First-principles data

- cubic strontium nickel tungstate: AM05 calculated band gap 0.70 eV; vs measured: Sr2NiWO6 (I4/m): band gap = 3.17 eV (powder, diffuse reflectance)
- MgZnSi2O6 in R3: revPBE (remark: doubtful) hole mass (harmonic mean over directions) 2.774 m_e
- Y3CeO4 in Amm2, P = 15 GPa: DFT-PBE spin polarisation near the Fermi level -46.33 %
- W2MoTaS8 in P-6m2: DFT-r2SCAN (remark: doubtful) density of states within about 0.4 eV of the Fermi level 0.169 states/eV per atom
- SnSiGe2 in C2/m: DFT-PBE lattice constant a 13.88 Å, lattice constant b 4.161 Å, lattice constant c 7.222 Å, density 4.721 g/cm³, mean distance to the nearest neighbour 2.485 Å, β of the conventional cell 99.90 °
- SrScGeH in P3m1, in the SrAlGeH lattice: DFT-PBEsol mean distance to the nearest neighbour 2.253 Å, mean distance from the Sc site to its first shell of neighbours 2.030 Å
- Mn6Ti2C5 in R-3m: DFT-PBE largest spin moment on one atom 1.540 μB
- AlGa5P6 in Cm, (100) in-plane biaxial strain of +2%, no out-of-plane cell relaxation: DFT-PBE calculated smallest direct gap 1.339 eV
- Ru3HgC in Pm-3m, -3% uniaxial strain along [110], other dimensions held: DFT-PBEsol (remark: doubtful) largest spin moment on one atom 0.000 μB
- HfSnSe4 in P2/m, in the HfPtSe4 lattice: PBE+D3(BJ) density of states within about 0.2 eV of the Fermi level 0.125 states/eV per atom
- Pb2CaI6 in P3m1, ε_biax = +0.75% in the (0001) plane: HSE06@PBE calculated smallest direct gap 2.957 eV
- ZrPtS2Se2, two-dimensional crystal: HSE06@PBE (remark: doubtful) ionization energy 5.85 eV
- AgCu11Al4 in P-4m2, at 3 GPa: DFT-PBE density of states within about 0.4 eV of the Fermi level 0.296 states/eV per atom
- CoFe in Cmmm: DFT-PBEsol net magnetic moment 2.18 μB/atom; vs measured: Fe0.5Co0.5 (Pm-3m): saturation moment per atom = 2.42 μB (magnetization)
- Sb4S3Se3 in Pm: DFT-HSE06 calculated band gap 1.43 eV; vs measured: Sb4S3Se3 (alloy, Pnma): band gap = 1.33 eV (nanostructure, optical absorption)
- Ti3W9Al4 in C2, ε_biax = +1.6% in the (001) plane: EAM (force field) volume 17.4 Å³/atom
- calcite-type gallium orthoborate in R-3c: DFT-r2SCAN calculated band gap 4.99 eV
- In2AlGaAs4 in P3m1, at 1.5 GPa: DFT-HSE06 calculated band gap 0.95 eV
- tetragonal monostrontium ruthenate in I4/mcm: DFT-PBE density of states within about 0.2 eV of the Fermi level 0.437 states/eV per atom, spin polarisation near the Fermi level -36.01 %, largest spin moment on one atom 1.316 μB; vs measured: SrRuO3 (Pnma): ordered moment = 1.4 μB (for Ru, neutron powder diffraction)
- SnPbGe2 in Pmm2, ε_[001] = -1.6%, uniaxial: DFT-PBE density of states within about 0.2 eV of the Fermi level 0.191 states/eV per atom, energy relative to the unstrained cell 0.996 meV/atom, uniaxial stress, positive in tension -0.495 GPa
- wurtzite gallium mononitride in P6_3mc, ε_biax = -0.75% in the (0001) plane: DFT-PBEsol static dielectric constant 10.2; vs measured: unstrained GaN (hexagonal, P63mc): static permittivity = 9 (298 K)
- Cd2SeTe in P-4m2: DFT-PBEsol formation energy -0.46 eV/atom
- SiSn in I2_12_12_1: DFT-PBEsol shear modulus (Hill average) 36.93 GPa, Young's modulus (Hill average) 92.44 GPa, Poisson's ratio (Hill average) 0.252, Vickers hardness (empirical estimate) 5.576 GPa, longitudinal speed of sound in a polycrystal 4.927 km/s
- RbScV2O7 in P2/c: PBE+U volume 13.9 Å³/atom
- Cd3STe2 in I-4m2: DFT-PBE elastic constant C33 49.99 GPa, elastic constant C44 18.85 GPa, Poisson's ratio (Hill average) 0.344, longitudinal speed of sound in a polycrystal 3.336 km/s, transverse speed of sound in a polycrystal 1.627 km/s, elastic Debye temperature 170.4 K
- ScIn3O6 in R32, R32 order with 50% unlike pairs: TPSS mean electron effective mass 0.24 m_e
- MgZnSe2 in P6_3mc, P = 4 GPa: HSE06@PBE calculated band gap 3.05 eV
- TiAl3O6 in R3, in the YAl3O6 lattice: DFT-PBEsol mean distance to the nearest neighbour 1.922 Å, mean distance from the Ti site to its 3 nearest neighbours 2.023 Å
- NbW3S7Se in Pm, ε_biax = +2% in the (001) plane: GFN1-xTB (tight binding) energy relative to the unstrained cell 8.574 meV/atom, mean in-plane stress, positive in tension 3.703 GPa
- BaCaOSe in P4/mmm, P = 4.5 GPa: GW (G0W0 from PBE) calculated band gap 2.69 eV
- CdZnGe2O6 in R3: DFT-PBEsol (remark: doubtful) hole mass (harmonic mean over directions) 2.418 m_e
- arsenopyrite iron arsenide sulfide, ε_biax = -2.25% in the (001) plane: DFT-r2SCAN volume 13.7 Å³/atom; vs measured: unstrained FeAsS (P21/c): volume = 14.62 Å³/atom (diffraction)